Calculated properties

Compound	Space group	System	Method	Remark	Result	observed
TiCu<sub>4</sub>S<sub>4</sub>	I-42m	-	PBE	-	calculated band gap 1.43 eV	-
chalcopyrite ZnGeAs2	I-42d	-	SevenNet-l3i5 (machine-learned potential)	-	mean atomic volume 23.6 Å³/atom	volume 22.40 Å³/atom (diffraction)
WVGe<sub>2</sub>Si<sub>2</sub>	Cmmm	-	PBE	-	ΔE<sub>f</sub> -0.19 eV per atom	-
Co2Pd2BiSbAs2	Pmm2	2 + 2 superlattice	PBEsol	-	ΔE<sub>f</sub> -0.20 eV per atom	-
alpha-Ti	P6<sub>3</sub>/mmc	-	revPBE	doubtful: the average over energy may be far from the value at the Fermi level itself, and can even change the other way	density of states within about 0.4 eV of the Fermi energy 1.179 states/eV per atom	-
BiSbSeTe<sub>2</sub>	-	two-dimensional crystal	PBEsol+D3	doubtful: it includes the strain energy of another functional's geometry	ΔE<sub>f</sub> -0.13 eV per atom	-
Au<sub>3</sub>Mg	P6<sub>3</sub>/mmc	-	PBE	doubtful	density of states within about 0.4 eV of the Fermi energy 0.308 states/eV per atom	-
WSeTe	-	two-dimensional crystal	PBE+D3(BJ)	doubtful	VBM depth below vacuum 4.57 eV	-
NiTiGe half-Heusler	-	-	PBE	-	m<sub>e</sub>* 0.96 m₀	-
GeSe<sub>2</sub>	-	two-dimensional crystal, two layers, parallel, Se over Se	r2SCAN+D3(BJ)	-	binding energy per unit area between the two layers 0.193 J/m2	-
Ta<sub>2</sub>TiHfN<sub>4</sub>	Pmm2	1 + 1 superlattice	PBEsol	-	density of states within about 0.4 eV of the Fermi energy 0.404 states/eV per atom	-
HfTe<sub>2</sub>	-	two-dimensional crystal	LDA	-	density of states within about 0.2 eV of the Fermi energy 0.295 states/eV per atom	-
WS<sub>2</sub>	-	two-dimensional crystal, two layers, turned 180°, S over S	PBE+D3(BJ)	-	electron affinity χ 3.84 eV	-
AsSbSe<sub>2</sub>Te	-	two-dimensional crystal, two layers, turned 180°, Se over Se	HSE03	-	calculated band gap 0.78 eV	-
Ba2CuO2Br	R-3m	-	PBE+D3(BJ)	doubtful: it includes the strain energy of another functional's geometry	ΔE<sub>f</sub> -2.08 eV per atom	-
Zn<sub>2</sub>Mn<sub>6</sub>CN	P4/mmm	-	PBEsol	-	density of states within about 0.4 eV of the Fermi energy 0.958 states/eV per atom; DOS spin polarization near E<sub>F</sub> -21.15 %; maximum spin magnetic moment on a single atom 1.730 Bohr magnetons	-
ordered Sn<sub>0.5</sub>Ge<sub>0.5</sub>Se<sub>2</sub>	P-3m1	1 + 1 superlattice	PBE+D3	doubtful: it includes the strain energy of another functional's geometry	ΔE<sub>f</sub> -0.23 eV per atom	-
CoNiGe4	R-3m	-	LDA	-	density of states within about 0.4 eV of the Fermi energy 0.342 states/eV per atom	-
Ce2TeI2	-	sheet	LDA (VWN)	-	magnetization M 0.45 μB per atom	-
SrNaHg2	Fm-3m	-	PET-OMat-S (machine-learned potential)	-	mean atomic volume 30.0 Å³/atom	-
NiPtFe<sub>2</sub>	P4/mmm	-	WC	-	magnetization M 1.60 μB per atom	-
PtNiCo<sub>2</sub>Ge<sub>2</sub>Si<sub>2</sub>	P4mm	2 + 2 superlattice	PET-OMat-S (machine-learned potential)	-	ΔE<sub>f</sub> -0.29 eV per atom	-
TiZrSr<sub>2</sub>O<sub>6</sub>	P4/mmm	1 + 1 superlattice	PBE	-	calculated band gap 1.88 eV	-
Zn<sub>6</sub>SSe<sub>5</sub>	Cm	-	r²SCAN	-	lattice parameter a 6.878 Å; length of lattice vector b 11.92 Å; c-axis length 6.880 Å; ρ 5.114 g/cm³; mean nearest-neighbor separation 2.403 Å; interaxial angle β in the conventional cell 109.4 °	-
Pb2HfTiN4	Pmc21	2 + 2 superlattice	PBEsol	-	ΔE<sub>f</sub> -0.68 eV per atom	-
Rh<sub>2</sub>Pt<sub>3</sub>CoFe<sub>2</sub>	Pmm2	-	PBE	-	magnetization M 1.18 μB per atom	-
ordered Hf<sub>0.5</sub>Zr<sub>0.5</sub>	P-3m1	2 + 2 superlattice	PBEsol	-	density of states within about 0.4 eV of the Fermi energy 1.021 states/eV per atom	-
SnTe2	-	sheet, two layers, turned 180°, Te over Te	PBE+D3(BJ)	-	binding energy per unit area between the two layers 0.227 J/m2	-
Al<sub>4</sub>IrNiCo<sub>2</sub>	P4/mmm	2 + 2 superlattice	TPSS	-	calculated band gap 0.00 eV	-
Zr4C2SeS	P-3m1	2 + 2 superlattice	LDA	doubtful: differences from other cells or methods may come from unequal k-meshes, smearings or other settings	density of states within about 0.4 eV of the Fermi energy 0.232 states/eV per atom	-
Cs2CdPbF6	R-3m	2 + 2 superlattice	LDA	-	ΔE<sub>f</sub> -2.61 eV per atom	-
Mo2TeSSe2	R3m	1 + 1 superlattice	PBE+D3(BJ)	-	m<sub>e</sub>* 0.69 m₀	-